HSE06+D3 gives POF in No. 4 (ε_[001] = +2.4%, uniaxial) a theoretical direct band gap of 5.716 eV and a hole conductivity effective mass (directional harmonic mean) of 1.259 m0.
Measurements on unstrained GaInS3 (P61) find a band gap of 2.73 eV (imaging spectroscopic ellipsometry). HSE06 gives GaInS₃ in No. 169 (ε_[0001] = -1.5%, uniaxial) a theoretical direct band gap of 3.304 eV, a ΔE vs. the undeformed cell of 1.090 meV/atom and a stress along the uniaxial loading direction (positive for tension) of -0.780 GPa.
MGGAC predicts that WZnPb₂O₆ in No. 87 has a theoretical direct band gap of 2.966 eV.
Measurements on ZnSe (F-43m) find a band gap of 2.7 eV (p-type). MS2 predicts that ZnSe in No. 186 (initial symmetry P63mc, configuration 1) has a theoretical direct band gap of 1.677 eV.
As measured, Cd0.8Zn0.2O (alloy, Fm-3m) has an optical gap of 2.52 eV (film, Optical gap). SCAN predicts that ZnCd₄O₅ in No. 160 (remark: doubtful: the gap is so narrow that the bands may be crossed or inverted) has a theoretical direct band gap of 0.049 eV.
DSH gives Fr2NiF6 in Fm-3m a theoretical direct band gap of 8.193 eV.
WC gives VTlF₈ in No. 38 (ε_[001] = +1%, uniaxial) a theoretical direct band gap of 1.899 eV.
HSE06 gives Ga₂Sr₃As₄ in No. 15 ((100) plane strained biaxially by +1.6%) a theoretical direct band gap of 1.441 eV, a ΔE vs. the undeformed cell of 3.561 meV/atom and a mean in-plane stress (negative in compression) of 1.383 GPa.
mTASK predicts that stibivanite (Sb2VO5) in C2/c (spins alternating (001) planes) has a theoretical direct band gap of 2.592 eV.
QSGW predicts that ZrAl₂SrO₆ in No. 155 (in the BaAl₂ZrO₆ lattice) has a theoretical direct band gap of 6.360 eV.
WC predicts that PdSrSb₂O₆ in No. 146 has a theoretical direct band gap of 0.699 eV.
DD-r²SCANH predicts that WTl₃O₃F₃ in No. 146 (pressure: 4 GPa) has a theoretical direct band gap of 5.186 eV.
GW (G₀W₀@HSE06) gives TiGeO4 in I-4 a theoretical direct band gap of 7.759 eV and a median of the optical transition energies of 12.25 eV.
GGA-PBEsol predicts that NaC₉H₇O₇ in No. 2 has a theoretical direct band gap of 3.354 eV.
MS1 predicts that C₇H₄BrNSe in No. 4 has a theoretical direct band gap of 2.553 eV.
DD-r²SCANH gives N₃Cl in No. 36 (pressure: 4 GPa) a theoretical direct band gap of 4.830 eV.